First-principles data

As measured, YC2 (I4/mmm) has a volume of 13.95 Å³/atom (diffraction). With DFT (PBEsol), we obtain for yttrium dicarbide in P6/mmm a volume of 9.7 Å³ per atom.
Measurements on In2Au (Fm-3m) find a formation enthalpy of -18 kcal/mol (298.15 K). Calculations on blue gold (In2Au) with DFT-LDA yield a formation energy of -0.27 eV per atom.
When SnAuLu (F-43m) is measured, the volume is 23.58 Å³/atom (diffraction). With DFT (PBEsol), we obtain for SnAuLu in P63mc a volume of 22.1 Å³ per atom.
With DFT (PBEsol), we obtain for theta-tantalum nitride in P-6m2 a density of states within about 0.4 eV of the Fermi level of 0.059 states/eV per atom.
With DFT (PBEsol), we obtain for CaMoO4 in I41/a (on the lattice of SrMoO4) a hole mass (harmonic mean over directions) of 2.450 m_e.
Calculations on IrCu2Nb in P4/mmm with PET-MAD-S 1.6 (machine-learned potential) yield a shear modulus (Hill average) of 45.59 GPa, a Young's modulus (Hill average) of 126.3 GPa, an elastic constant C11 of 261.1 GPa, an elastic constant C12 of 224.8 GPa, an elastic constant C13 of 137.5 GPa and an elastic constant C33 of 200.0 GPa.
Measurements on unstrained ReO3 (Pm-3m) find a volume of 13.02 Å³/atom (diffraction). With PET-OMAD-S (machine-learned potential), we obtain for cubic rhenium trioxide ([110] axis strained uniaxially by -1.5%) a volume of 13.1 Å³ per atom.
With DFT-LDA, we obtain for ordered Hf0.5Ti0.5N in P-6m2 a density of states within about 0.2 eV of the Fermi level of 0.253 states/eV per atom and a mean Fermi velocity of 5.258 10⁵ m/s.
With PBE+D4, we obtain for BeTe in F-43m (+3.6% biaxial strain in the (110) plane) an energy relative to the unstrained cell of 23.56 meV/atom and a mean in-plane stress, positive in tension of 4.574 GPa.
With DFT (PBEsol), we obtain for hexagonal ReB2 in P63/mmc (+1% uniaxial strain along [0001], other dimensions held) a resistivity from phonons at 300 K (in the basal plane) of 12.67 μΩ cm, a resistivity from phonons at 300 K (along c) of 2.985 μΩ cm, an electron-phonon coupling constant λ of 0.226 and an electrons' mean free path at 300 K of 17.19 nm.
Calculations on GaBPSb in P3m1 (+3% equibiaxial strain in (0001)) with DFT (PBEsol) yield an elastic Debye temperature of 427.0 K.
Experiment gives Rh3Nb (Pm-3m) a volume of 14.34 Å³/atom (diffraction). With PET-OMat-S (machine-learned potential), we obtain for Rh3Nb in Pm-3m a volume of 14.8 Å³ per atom.
Calculations on GaAl2P2Sb in P3m1 (+1% uniaxial strain along [0001]) with DFT (PBEsol) (remark: without LO-TO splitting) yield a highest zone-center phonon frequency of 406 cm⁻¹.
Calculations on GaTi in Pm-3m with DFT (r2SCAN) yield a calculated band gap of 0.00 eV.
In the lab, RhSc (Pm-3m) shows a Debye temperature of 409 K (CsCl type, calorimetric, extrapolated to 0 K). With DFT (PBEsol), we obtain for B2 RhSc in Pm-3m a longitudinal speed of sound in a polycrystal of 5.540 km/s, a transverse speed of sound in a polycrystal of 2.786 km/s and an elastic Debye temperature of 367.7 K.
Calculations on fluorite calcium fluoride (-1% equibiaxial strain in (001)) with TPSS yield a mean electron effective mass of 0.56 electron masses.